First-principles data

PET-OMAD-S (machine-learned potential) gives NbWHf₂Ge₈ (space group Pmmm, #47) a volume of 16.4 Å³/atom. revPBE gives InAlN2 (space group P3m1) (+0.5% biaxial strain in the (0001) plane) a hole mass (harmonic mean over directions) of 0.400 m_e. SevenNet-l3i5 (machine-learned potential) gives AuInAl (space group F-43m) a shear modulus (Hill average) of 9.85 GPa, a Young's modulus (Hill average) of 28.43 GPa, an elastic constant C11 of 97.75 GPa, an elastic constant C12 of 75.26 GPa, an elastic constant C44 of 9.02 GPa and a Poisson's ratio (Hill average) of 0.443. DFT (PBE) predicts that ordered Ge<sub>0.75</sub>Si<sub>0.25</sub> (space group R-3m) (+0.5% biaxial strain in the (0001) plane) has a volume of 23.1 Å³/atom. PET-OMat-S (machine-learned potential) predicts that monoclinic InAlGa₂S₆ (space group Cm) (uniaxial [010] strain of +0.75%) has an energy relative to the unstrained cell of 0.371 meV/atom and a uniaxial stress, positive in tension of 0.773 GPa. DFT (PBEsol) gives FePtNi<sub>6</sub> (space group P4/mmm) (+1% uniaxial strain along [100]) a lattice constant c of 7.037 Å, a density of 11.22 g/cm³, a mean distance to the nearest neighbour of 2.460 Å, a shortest distance from Pt to its first shell of neighbours of 2.519 Å, a longest distance from Pt to its first shell of neighbours of 2.564 Å and a mean transverse strain of -0.364 %. Tersoff (force field) gives SiO2 (space group Fddd) (+3.6% uniaxial strain along [001], other dimensions held) an energy relative to the unstrained cell of 9.947 meV/atom and a uniaxial stress, positive in tension of 5.852 GPa. DFT-LDA gives half-Heusler MnPdSb (spins ferromagnetic) a net magnetic moment of 1.34 μB/atom. Measurements on MnPdSb (C1b, F-43m) find a saturation moment per atom of 1.32 μB. DFT (PBE) predicts that KNaSbNbO<sub>6</sub> (space group F-43m) (remark: doubtful) has a hole mass (harmonic mean over directions) of 1.457 m_e. MACE-MPA-0+D3(BJ) (machine-learned potential) gives hexagonal cadmium(II) selenide (remark: without LO-TO splitting) a highest zone-center phonon frequency of 175 cm-1. r2SCAN meta-GGA predicts that Sr2Cu3O4Cl2 (space group I4/mmm) (on the lattice of Sr2Cu3O4Br2) (remark: doubtful) has a net magnetic moment of 0.10 μB/atom. r2SCAN meta-GGA predicts that vacancy-ordered double perovskite rubidium hexaiodoplatinate(IV) (-1.5% biaxial strain in the (001) plane) has a volume of 40.3 Å³/atom. Experimentally, unstrained Rb2PtI6 (Fm-3m) has a volume of 39.20 Å³/atom (diffraction). DFT-LDA gives GeTiO<sub>4</sub> (space group Pmn2<sub>1</sub>) (on the lattice of GeSiO4) a calculated smallest direct gap of 2.192 eV. DFT (PBEsol) predicts that ordered Ta<sub>0.5</sub>Nb<sub>0.5</sub>Co<sub>3</sub> (space group P-6m2) has a density of states within about 0.2 eV of the Fermi level of 0.977 states/eV per atom. PET-MAD-S 1.6 (machine-learned potential) predicts that HfWN2 (space group P-6) has a formation energy of -1.07 eV/atom. DFT (PBEsol) gives Ca2Ge (space group Pnma) (-1.5% biaxial strain in the (001) plane) a volume of 26.5 Å³/atom. Experiment gives unstrained Ca2Ge (P63mc) a volume of 31.39 Å³/atom (diffraction). WC gives YIn2N3 (space group Immm) (remark: doubtful: the gap is so narrow that the bands may be inverted) a mean electron effective mass of 0.07 m_e. MACE-MPA-0 (machine-learned potential) gives LiAg<sub>2</sub>Al (space group P4/mmm) (+1.5% biaxial strain in the (001) plane, other dimensions held) a lowest optical phonon at the zone centre (negative if imaginary) of 74.29 cm⁻¹. rigid-ion Morse (force field) predicts that Mg<sub>2</sub>ZnO<sub>3</sub> (space group P-3m1) (+1% biaxial strain in the (11-20) plane) has an energy relative to the unstrained cell of 2.024 meV/atom and a mean in-plane stress, positive in tension of 3.413 GPa. r²SCAN+rVV10 gives SrPbRu<sub>2</sub>O<sub>6</sub> (space group I-42m) (+1% biaxial strain in the (110) plane) a density of states within about 0.2 eV of the Fermi level of 0.298 states/eV per atom, a spin polarisation near the Fermi level of -71.19 % and a largest spin moment on one atom of 1.417 μB. PET-OMAD-S+D3(BJ) (machine-learned potential) predicts that Cd3F2Br2Cl2 (space group Fmmm) has a volume of 27.4 Å³/atom. PET-MAD-S 1.6 (machine-learned potential) predicts that W3Mo3B2P2 (space group Amm2) has a lowest optical phonon at the zone centre (negative if imaginary) of 96.08 cm⁻¹. PBE+D3(BJ) predicts that cuprous iodide-V has a calculated band gap of 1.54 eV. Measurements on CuI (sphalerite, F-43m) find a band gap of 3.06 eV (298 K). DFT (PBEsol) gives Cs<sub>2</sub>LiLaF<sub>6</sub> (space group Fm-3m) a lowest optical phonon at the zone centre (negative if imaginary) of 68.48 cm⁻¹, a mean electronic relative permittivity of 2.498, a long-wavelength refractive index (mean over directions) of 1.581 and a birefringence (extraordinary less ordinary index) of 0.000.